{"compound": "Br₅CsSn₂", "space_group": "#69", "method": "PBEsol+D3", "theoretical largest energy gap near the Fermi level [eV]": 2.237, "theoretical E_LUMO − E_HOMO [eV]": 2.237, "experiment": "Br5CsSn2 (I4/mcm): band gap = 3.3 eV (powder, diffuse reflectance)"}
{"compound": "ZrSiO4", "space_group": "I41/amd", "method": "PBE0", "theoretical largest energy gap near the Fermi level [eV]": 7.216, "theoretical E_LUMO − E_HOMO [eV]": 7.216, "experiment": "band gap = 6.5 eV (body-centred tetragonal, approximate)"}
{"compound": "BaLaNO", "space_group": "Pmc21", "system": "neutral La vacancy, 32-atom cell", "method": "hybrid DFT (HSE06)", "remark": "doubtful: the run may have ended in a false, metastable or unconverged electronic or spin state", "theoretical largest energy gap near the Fermi level [eV]": 0.698, "theoretical E_LUMO − E_HOMO [eV]": 0.000}
{"compound": "trilithium tantalate", "space_group": "#217", "method": "evGW0@PBEsol", "theoretical largest energy gap near the Fermi level [eV]": 7.042, "theoretical E_LUMO − E_HOMO [eV]": 7.042, "experiment": "Li3TaO4 (alloy, Fm-3m): band gap = 4.65 eV"}
{"compound": "Cl₂FrK", "space_group": "#166", "system": "Ba-on-K substitution, 1/7 substitution", "method": "DD-RSH-CAM", "remark": "doubtful: the k-mesh, or the interpolation on it, may be too coarse", "theoretical largest energy gap near the Fermi level [eV]": 6.364}
{"compound": "Ag₄BC₂₃F₂₀", "space_group": "#44", "method": "r²SCAN+D4", "theoretical largest energy gap near the Fermi level [eV]": 2.234, "theoretical E_LUMO − E_HOMO [eV]": 0.579}
{"compound": "In₃N₈Sc₅", "space_group": "#47", "system": "neutral vacancy on the In sublattice (site 3 of 3), 32-atom supercell", "method": "r²SCAN+D3(BJ)", "remark": "doubtful: the moment doesn't fit the electron count, so bands are partly filled on this k-mesh", "theoretical largest energy gap near the Fermi level [eV]": 0.686, "theoretical E_LUMO − E_HOMO [eV]": 0.000}
{"compound": "W2S3Se", "space_group": "Imm2", "system": "neutral S vacancy (site 1 of 3), 24-atom cell", "method": "HISS+SOC", "theoretical largest energy gap near the Fermi level [eV]": 0.646, "theoretical E_LUMO − E_HOMO [eV]": 0.646}
{"compound": "Si₇Sn₅", "space_group": "#25", "method": "hybrid DFT (HSE06)", "theoretical largest energy gap near the Fermi level [eV]": 0.344, "theoretical E_LUMO − E_HOMO [eV]": 0.344}
{"compound": "Ga4Al2N5P", "space_group": "Cm", "system": "neutral P-on-Ga antisite (site 4 of 4), 36-atom cell", "method": "hybrid DFT (HSE06)", "theoretical largest energy gap near the Fermi level [eV]": 0.968, "theoretical E_LUMO − E_HOMO [eV]": 0.968}
{"compound": "FeLa₂LiO₆", "space_group": "#148", "system": "Bi-on-Li substitution, 1/4 substitution", "method": "DD-PBE0", "remark": "not the ground state; doubtful", "theoretical largest energy gap near the Fermi level [eV]": 1.626}
{"compound": "H₂KO₂P", "space_group": "#15", "system": "neutral vacancy on the H sublattice, 24-atom supercell", "method": "hybrid DFT (HSE06)", "theoretical largest energy gap near the Fermi level [eV]": 2.849, "theoretical E_LUMO − E_HOMO [eV]": 2.849, "net spin magnetic moment per cell [μ_B]": 1}
{"compound": "MgHg2S3", "space_group": "Cmc21", "system": "I substituting for S (next to 3 Hg and 1 Mg), 1 in 18", "method": "GAM", "theoretical largest energy gap near the Fermi level [eV]": 0.931, "theoretical E_LUMO − E_HOMO [eV]": 0.000}
{"compound": "Sn3PtSSe7", "space_group": "P1", "method": "SCAN0", "remark": "doubtful", "theoretical largest energy gap near the Fermi level [eV]": 1.538, "theoretical E_LUMO − E_HOMO [eV]": 1.538}
{"compound": "Pt₂Se₁₀Sn₂Ti", "system": "atomically thin sheet", "method": "HSE12", "theoretical largest energy gap near the Fermi level [eV]": 1.151, "theoretical E_LUMO − E_HOMO [eV]": 1.151}
{"compound": "α-cristobalite silicon dioxide", "system": "C-on-O substitution, 12.5% C substitution", "method": "HSE06+SOC", "theoretical largest energy gap near the Fermi level [eV]": 3.794, "theoretical E_LUMO − E_HOMO [eV]": 3.794, "net spin magnetic moment per cell [μ_B]": 2, "highest spin magnetic moment among all atomic sites [μ_B]": 0.858, "largest single-atom μ_orb (magnitude) [μ_B]": 0.000, "experiment": "undoped SiO2 (phase not stated): band gap = 8.95 eV"}